Computed values

With PBEsol, we obtain for cubic Heusler Mn3Ga (remark: not the ground state) an average volume per atom of 11.4 A^3/atom.

Calculations on SnGe2O6 in C2 (+2% biaxial strain in the (010) plane, other dimensions held) with PBEsol (remark: doubtful) yield a d_min(O–first shell) of 1.763 angstrom.

Calculations on ZrWO5 in I4mm with PBEsol (remark: doubtful) yield a directionally averaged hole effective mass (harmonic mean) of 1.552 mₑ.

With HSE06, we obtain for a 2D form of SnSb2Te4 (remark: doubtful: the step to a band edge, which was taken from another method's bands, may not hold here) a theoretical E_gap of 0.77 eV.

Calculations on ZnMnTe2 in P-3m1 with LDA (remark: not the ground state) yield a frequency of the lowest Γ-point optical mode (negative values denote imaginary frequencies) of 80.65 cm⁻¹.

Calculations on InGaAlN3 in P3m1 with PBE yield a me* of 0.12 mₑ.

With PET-OMat-S (machine-learned potential), we obtain for Rb2Te in P63/mmc an average volume per atom of 44.3 A^3/atom.

Calculations on Y2ScAlN4 in P4mm with PBEsol yield an average volume per atom of 12.4 A^3/atom.

With PBEsol, we obtain for SnGe3Si2N8 in Pm a theoretical E_gap of 2.18 eV.

Calculations on CsCuO in Cmcm with PBE yield an average volume per atom of 27.9 A^3/atom. Measurements on it find a volume of 25.60 Å³/atom (diffraction).

With PBE, we obtain for Cd3In2SiO8 in Cm (+1% biaxial strain in the (100) plane) a lattice constant a of 18.00 angstrom, a b-axis length of 3.385 angstrom, a c lattice constant of 6.434 angstrom, a density ρ of 6.170 g/cm³, a mean nearest-neighbour (NN) spacing of 2.022 angstrom and a d_min(In–first shell) of 2.154 angstrom.

With MACE-MPA-0 (machine-learned potential), we obtain for Ta3W2Al5 in P4/mmm a ΔEf of -0.10 eV/atom.

With WC, we obtain for LiMgAuSn in F-43m a density of states within about 0.2 eV of the Fermi energy of 0.182 states/eV per atom.

Calculations on Ti2NF2Cl in Pmmm with PBEsol yield a density of states within about 0.2 eV of the Fermi energy of 0.424 states/eV per atom.

With rVV10, we obtain for FeOCl in P2/c (-1.5% uniaxial strain along [100]) a theoretical E_gap of 0.15 eV. In the lab, unstrained FeOCl (Pmmn) shows a band gap of 1.9 eV.

With PBEsol, we obtain for InGaAl4N6 in Cm (remark: doubtful) a directionally averaged hole effective mass (harmonic mean) of 0.871 mₑ.

Calculations on ordered In0.125Ga0.75Al0.125N in P-42m (-2.4% biaxial strain in the (001) plane) with MACE-MPA-0+D3(BJ) (machine-learned potential) yield an average volume per atom of 11.5 A^3/atom.

With PBEsol, we obtain for trigonal Mg3Sb2 (-2.25% biaxial strain in the (0001) plane) (remark: without LO-TO splitting) a highest phonon wavenumber at q = 0 (without LO–TO splitting) of 257 cm⁻¹.

With PBEsol+U, we obtain for ordered Hf0.25Zr0.5Ti0.25O2 in P-42m a theoretical E_gap of 3.73 eV.

With rVV10, we obtain for ordered W0.25Mo0.75O3 in Pm a me* of 0.96 mₑ.

With PBE+D3(BJ), we obtain for β-LiAl in Fd-3m (+2% uniaxial strain along [001]) a density of states within about 0.2 eV of the Fermi energy of 0.155 states/eV per atom, a Fermi-surface average of vF of 5.901 10⁵ m/s, a ΔE vs. the undeformed cell of 0.774 meV/atom and a stress along the uniaxial loading direction (positive for tension) of 0.927 GPa.

Calculations on ordered Ge0.1Si0.9 in I-4 (-1.6% biaxial strain in the (001) plane) with GFN1-xTB (tight binding) yield a ΔE vs. the undeformed cell of 4.698 meV/atom and a mean in-plane normal stress in the tension-positive convention of -2.179 GPa.

With revPBE, we obtain for InGaAlP3 in Imm2 a directionally averaged hole effective mass (harmonic mean) of 0.226 mₑ.

With SevenNet-l3i5 (machine-learned potential), we obtain for Hg2PI in R3m (remark: doubtful: it relaxed to a cell whose proportions differ from the given one's by over 8%; without LO-TO splitting) a highest phonon wavenumber at q = 0 (without LO–TO splitting) of 274 cm⁻¹.

Calculations on LaSb2As3 in P-6m2 (-0.75% biaxial strain in the (10-10) plane) with PBE yield a density of states within about 0.2 eV of the Fermi energy of 0.338 states/eV per atom, a ΔE vs. the undeformed cell of 0.882 meV/atom and a mean in-plane normal stress in the tension-positive convention of -0.657 GPa.

Calculations on Tl2CdTiTe4 in I-42m with PET-MAD-S 1.6 (machine-learned potential) yield a stiffness matrix element C44 of 10.73 GPa, a Poisson's ratio (Hill) of 0.288, a polycrystalline longitudinal elastic wave velocity vl of 2.347 km/s, a speed of sound (shear waves, polycrystal) of 1.280 km/s and a θD from elastic constants of 132.8 K.

Calculations on NiAg11Sn3Sb in Pm (-2% biaxial strain in the (100) plane) with r2SCAN yield a density of states within about 0.4 eV of the Fermi energy of 0.307 states/eV per atom, a ΔE vs. the undeformed cell of 4.424 meV/atom and a mean in-plane normal stress in the tension-positive convention of -1.893 GPa.

Calculations on CuCoNi2 in R-3m with PBEsol yield a density ρ of 9.397 g/cm³, a mean nearest-neighbour (NN) spacing of 2.441 angstrom, a lattice constant a of 2.462 angstrom, a c lattice constant of 24.22 angstrom and a mean Cu-site bond distance (CN = 12) of 2.483 angstrom.

Calculations on Sr2In2AlPb in P3m1 (+1.2% uniaxial strain along [1-100]) with PET-MAD-S 1.6 (machine-learned potential) (remark: doubtful: it relaxed to a cell whose proportions differ from the given one's by over 8%) yield an average volume per atom of 30.9 A^3/atom.

With LDA, we obtain for SiSn in I-4m2 a lattice constant a of 5.264 angstrom, a c lattice constant of 2.970 angstrom, a density ρ of 5.924 g/cm³ and a mean nearest-neighbour (NN) spacing of 2.735 angstrom.

Calculations on 2H-SiC in P63mc (-1% uniaxial strain along [0001]) with rSCAN yield a me* of 0.35 mₑ. Experiment gives unstrained SiC (α, wurtzite, P63mc) an electron mass of 0.6 m_e.

With PBEsol0, we obtain for Cd2Ti2P3Cl3 in C2/m (at 3 GPa) a theoretical E_gap of 1.32 eV.